{"compound": "Li₂MgSi", "space_group": "No. 194", "method": "r2SCAN meta-GGA", "atomic volume [Å³ per atom]": 18}
{"compound": "Cd2ZnO3", "space_group": "Cmc21", "method": "r2SCAN meta-GGA", "atomic volume [Å³ per atom]": 15}
{"compound": "ZnIBr3", "space_group": "Fddd", "method": "r2SCAN+rVV10", "atomic volume [Å³ per atom]": 34}
{"compound": "CaCuP", "space_group": "No. 194", "method": "r2SCAN meta-GGA", "atomic volume [Å³ per atom]": 18}
{"compound": "TaPt₂Cu", "space_group": "No. 139", "method": "DFT (PBE)", "atomic volume [Å³ per atom]": 15}
{"compound": "Lu₂CBr₂", "space_group": "No. 166", "method": "r2SCAN+D4", "atomic volume [Å³ per atom]": 22}
{"compound": "RbH₂IBr₂", "space_group": "No. 8", "method": "r2SCAN meta-GGA", "atomic volume [Å³ per atom]": 33}
{"compound": "SrZnO₂", "space_group": "No. 62", "experiment": "volume = 13.90 Å³/atom (diffraction)", "method": "r2SCAN meta-GGA", "atomic volume [Å³ per atom]": 14}
{"compound": "NaPbSCl", "space_group": "No. 123", "method": "r2SCAN meta-GGA", "atomic volume [Å³ per atom]": 25}
{"compound": "In₅Sb₄Te", "space_group": "No. 82", "method": "r2SCAN+rVV10", "atomic volume [Å³ per atom]": 36}
{"compound": "HgCdPCl", "space_group": "No. 12", "method": "r2SCAN+rVV10", "atomic volume [Å³ per atom]": 24}
{"compound": "FePd₅CuIn", "space_group": "No. 123", "method": "r2SCAN meta-GGA", "atomic volume [Å³ per atom]": 15}
{"compound": "Cs₂BeF₄", "space_group": "No. 62", "method": "r2SCAN meta-GGA", "atomic volume [Å³ per atom]": 19}
{"compound": "Y₃Tc₂Ge₃", "space_group": "No. 63", "method": "DFT (PBEsol)", "atomic volume [Å³ per atom]": 20}
{"compound": "Y₂SiO₄(CO₃)", "space_group": "No. 2", "experiment": "volume = 11.28 Å³/atom (diffraction)", "method": "r2SCAN meta-GGA", "atomic volume [Å³ per atom]": 11}
{"compound": "KH₄ClF₄", "space_group": "No. 146", "method": "r2SCAN+rVV10", "atomic volume [Å³ per atom]": 15}
{"compound": "AgCuI2", "space_group": "P-4m2", "method": "r2SCAN+D4", "atomic volume [Å³ per atom]": 31}
{"compound": "MgRh₃Al₂", "space_group": "No. 164", "method": "r2SCAN meta-GGA", "atomic volume [Å³ per atom]": 14}
{"compound": "Mg₂Ti₃B₂O₄", "space_group": "No. 166", "method": "r2SCAN meta-GGA", "atomic volume [Å³ per atom]": 9}
{"compound": "D019 YAl₃", "space_group": "No. 194", "method": "r2SCAN meta-GGA", "atomic volume [Å³ per atom]": 20}
{"compound": "Zr5F16", "space_group": "P4/nnc", "method": "r2SCAN meta-GGA", "atomic volume [Å³ per atom]": 12}
{"compound": "Ba₃In₂I₈", "space_group": "No. 5", "method": "r2SCAN+rVV10", "atomic volume [Å³ per atom]": 43}
{"compound": "Cs₂NaAsF₆", "space_group": "No. 225", "method": "r2SCAN meta-GGA", "atomic volume [Å³ per atom]": 17}
{"compound": "MgCuGe", "space_group": "P4/nmm", "method": "DFT (PBEsol)", "atomic volume [Å³ per atom]": 16}